Task: estimate the r2SCAN+rVV10 result for ScCCl in C2/m.
Answer: magnetic moment 0.00 μB/atom

Q: What does r2SCAN meta-GGA give for KPt2Zn3 in P6/mmm?
A: The formation energy is -0.42 eV/atom.

Experimentally, NaHF2 (R-3m) has a volume of 11.98 Å³/atom (diffraction).
Q: What does HSE06 hybrid DFT give for NaHF2 in I4/mcm?
A: The volume is 9.9 Å³/atom.

Task: estimate the r2SCAN+D4 result for PCl3 in P-1.
Answer: lattice energy 42.5 kJ/mol